Computed values

compound; space group; system; functional; remark; result; observed
InCaSeS; No. 160; -; PBEsol; -; formation energy -1.15 eV/atom; -
LaBaTe2F; No. 129; -; r²SCAN; -; theoretical band-gap energy 0.20 eV; -
Rh2O3(II)-type iron(III) oxide; No. 60; (100) in-plane biaxial strain of -0.75%; r²SCAN; -; magnetic moment per atom 2.00 μB per atom; unstrained Fe2O3 (maghemite): saturation moment per atom = 0.472 μB (powder)
Co3Si; Pm-3m; spins ferromagnetic; r²SCAN; doubtful; formation energy -0.15 eV/atom; -
Pd3CoGeSi3; No. 6; -; r²SCAN; -; "ρ 7.788 g/cm³; mean nearest-neighbour distance 2.374 Å; length of lattice vector a 5.509 Å; b lattice parameter 3.390 Å; cell parameter along the c axis 6.110 Å; β (conventional cell) 90.13 deg"; -
W2Hf5; No. 166; -; r2SCAN+D3(BJ)-ATM+SOC; doubtful: it includes the strain energy of another functional's geometry; formation energy 0.19 eV/atom; -
infinite-layer NiLaO2; -; uniaxial strain ε = +1.6% along [001]; HISS; -; "mean density of states in a window of roughly ±0.2 eV centred on EF 0.046 states/eV per atom; spin polarisation in the vicinity of the Fermi level 73.57 %; largest local magnetic moment (spin contribution) 1.002 Bohr magnetons; strain-induced change in total energy 2.719 meV atom⁻¹; applied uniaxial stress (σ > 0 for tension) 4.090 GPa"; -
Ta4FeP; P4/mcc; +2.4% biaxial strain in the (001) plane; HSE06; -; mean density of states in a window of roughly ±0.4 eV centred on EF 0.551 states/eV per atom; -
YLaAsSb; No. 160; -; optB88-vdW; -; mean density of states in a window of roughly ±0.2 eV centred on EF 0.139 states/eV per atom; -
Al2Fe5Cr; No. 139; uniaxial strain ε = -1.2% along [001]; MS1; -; "mean density of states in a window of roughly ±0.2 eV centred on EF 0.402 states/eV per atom; spin polarisation in the vicinity of the Fermi level 76.69 %; largest local magnetic moment (spin contribution) 2.540 Bohr magnetons"; -
Li3FrS2; No. 164; -; vdW-DF2; -; Debye temperature (elastic) 137.9 K; -
InAl5P2As4; P3m1; at 0.5 GPa; HSE06; -; "theoretical lowest direct band-gap energy E_dir 1.987 eV; harmonic mean of the directional hole effective masses 0.308 m_e"; -
WGeO4; No. 113; -; PBEsol; -; volume per atom 10.5 Å³/atom; -
Ga3TeSe2; C2/m; -; HSE12; -; theoretical band-gap energy 2.24 eV; -
Hf5S2Se8; No. 12; -; rev-vdW-DF2; -; volume per atom 24.4 Å³/atom; -
PtHfS3Te; No. 156; uniaxial strain ε = +3% along [0001]; MN15-L; -; median photon energy of the optical transitions 3.271 eV; -
Au2MgBaAs2; No. 164; -; r²SCAN; -; volume per atom 22.8 Å³/atom; -
lanthanum antimonide (LaSb); No. 194; -; RPA@r2SCAN; doubtful: it includes the strain energy of another functional's geometry; formation energy -1.23 eV/atom; LaSb (Fm-3m): formation enthalpy = -261.1 kJ/mol, or -1.353 eV/atom (300 K, direct-reaction isoperibol calorimetry)
Ni3PtGe4; No. 6; [010] axis strained by +4.5%, remaining dimensions unchanged; r²SCAN; -; theoretical band-gap energy 0.00 eV; -
Ga2PbSe2Te2; No. 66; same cell size and shape as BaGa2Se2Te2; HISS; -; theoretical band-gap energy 2.08 eV; -
Bi4Sc6SeS; No. 5; -; WC; doubtful: it includes the strain energy of another functional's geometry; formation energy -1.07 eV/atom; -
C5H5N3O; No. 2; at 8 GPa; rVV10; without LO-TO splitting; top zone-centre optical mode 3439 1/cm; -
Pt3Co8; No. 12; -; BEEF-vdW; doubtful: it includes the strain energy of another functional's geometry; formation energy -0.02 eV/atom; -
Cu2Sb-type manganese aluminum germanide; No. 129; [100] axis strained by +1%, remaining dimensions unchanged; LDA; -; "mean density of states in a window of roughly ±0.2 eV centred on EF 0.618 states/eV per atom; spin polarisation in the vicinity of the Fermi level -18.81 %; largest local magnetic moment (spin contribution) 2.144 Bohr magnetons"; unstrained MnAlGe (Cu2Sb type, P4/nmm): ordered moment = 1.7 μB (for Mn, M(I) site)
Zn3MgSe4; No. 215; -; HSE06; -; formation energy -1.00 eV/atom; -
Ba4SrO5; No. 12; -; PBEsol; -; volume per atom 19.9 Å³/atom; -
W5Ta2; No. 166; -; optB88-vdW; -; mean density of states in a window of roughly ±0.2 eV centred on EF 0.386 states/eV per atom; -
Ga2CoSc2; No. 38; -; r²SCAN; -; formation energy -0.52 eV/atom; -
C6H6N2O2Te; No. 2; at 0.5 GPa; HSE06+D3(BJ); -; theoretical band-gap energy 2.97 eV; -
Al2CuPd6; No. 69; -; MACE-MPA-0 (machine-learned potential); -; volume per atom 14.6 Å³/atom; -
SrPdH6; R-3m; on the lattice of SrNiH6; HSE06; -; "energy at which optical absorption first reaches 10 per micrometre 3.316 eV; optical reflectivity at a wavelength of 589 nm 17.34 %; RI at 589 nm 2.427; k at 589 nm 0.000; RI at 193 nm 1.691; k at 193 nm 1.165"; -
TiMgTe2; No. 194; -; optB88-vdW; -; formation energy -0.67 eV/atom; -